Simulation summary

compound; space group; case; method; remark; result; experiment
CoAgAl2; P4/mmm; -1% biaxial strain in the (001) plane; DFT (PBEsol); -; "density of states within about 0.2 eV of the Fermi level 0.356 states/eV per atom; spin polarisation near the Fermi level 9.69 %; largest spin moment on one atom 0.467 μB; energy relative to the unstrained cell 0.846 meV/atom; mean in-plane stress, positive in tension -1.155 GPa"; -
rhombohedral Al5ScN6; #146; -; SevenNet-l3i5 (machine-learned potential); -; formation energy -1.46 eV per atom; -
orthorhombic MnLiKO3; #63; -; PBE+U; -; "lattice constant a 5.496 Å; lattice constant b 10.04 Å; lattice constant c 5.412 Å"; -
HgMgS2; P3m1; +2% uniaxial strain along [0001]; DFT (PBE); -; volume 25.2 Å³ per atom; -
norsethite MgBaC2O6; #166; +2.25% biaxial strain parallel to (10-10); DFT (PBE); -; strain normal to the (10-10) plane -1.268 %; -
orthorhombic Li2GeO3; #36; +1% biaxial strain in (010), no Poisson relaxation; PET-OMat-S+D3(BJ) (machine-learned potential); without LO-TO splitting; highest zone-center phonon frequency 767 cm⁻¹; -
trigonal ZnCdSSe; #156; +2% biaxial strain parallel to (0001); DFT (PBE); without LO-TO splitting; highest zone-center phonon frequency 260 cm⁻¹; -
orthorhombic Ti3NbO8; #25; -; MACE-MPA-0 (machine-learned potential); -; bulk modulus 98 GPa; -
rhombohedral Sc2CO; #166; -; MACE-MPA-0 (machine-learned potential); -; formation energy -1.99 eV per atom; -
monoclinic Sn2Ge3Si7; #8; -; TPSS; -; density of states within about 0.4 eV of the Fermi level 0.166 states/eV per atom; -
eta2-CuAl; #12; uniaxial [100] strain of -0.8%; DFT (PBEsol); -; "density of states within about 0.2 eV of the Fermi level 0.206 states/eV per atom; energy relative to the unstrained cell 0.535 meV/atom; uniaxial stress, positive in tension -1.514 GPa"; -
monoclinic ZnMg5O6; #10; uniaxial [001] strain of -1.2%; SevenNet-l3i5 (machine-learned potential); -; volume 9.7 Å³ per atom; -
monoclinic Ga4GeSe8; #12; -; PBE+D3(BJ); -; formation energy -0.35 eV per atom; -
W2SeTe3; -; two-dimensional (2D) nanosheet; DFT (PBE); without LO-TO splitting; highest zone-center phonon frequency 260 cm⁻¹; -
fluorite CaF2; -; uniaxial [001] strain of +2%; GW (G0W0 from PBE); -; calculated band gap 10.55 eV; unstrained CaF2 (Fm-3m): band gap = 12.0 eV
Cs2PbSiO4; P-3m1; -; PW91; -; formation energy -1.21 eV per atom; -